DFT results

AlAuZr2 [I4/mmm] by SCAN+rVV10 → volume 18.8 Å3/atom
MnLaGe [Pmmn], ↑↓↑↓ spin order by PBEsol → volume 21.0 Å3/atom
HfMnCu2S4 [I-42m], (010)-plane biaxial strain: +2% by PBEsol → volume 19.6 Å3/atom
α-mercury sulfide, under 1 GPa pressure by LDA → volume 20.0 Å3/atom; vs expt.: HgS (P3221) at ambient pressure: volume = 23.55 Å³/atom (diffraction)
ordered Sc0.6In0.2Al0.2N [R3m] by r²SCAN → mh* (harmonic average over directions) 0.652 m₀
Ni2CaAs2 [P4/nmm] by r²SCAN → optical reflectance for 589 nm light 49.74 %, index of refraction n for 589 nm light 1.718, index of refraction n for 193 nm light 2.064, k at 193 nm 1.496
B20 iron monosilicide, under 4 GPa pressure by r²SCAN → cell parameter a 4.382 Å, crystallographic density Dx 6.627 g/cm3, mean nearest-neighbour distance 2.247 Å, distance from iron to the closest atom in its first coordination shell 2.247 Å, distance from Fe to its farthest first-shell neighbor 2.688 Å, volume change -1.562 %; vs expt.: FeSi (P213) at ambient pressure: a = 4.482 Å; FeSi (cubic, P213) at ambient pressure: density = 6.09 g/cm³
PuGa2 [P6/mmm], +1.5% biaxial strain in the (11-20) plane by PBEsol → volume 19.5 Å3/atom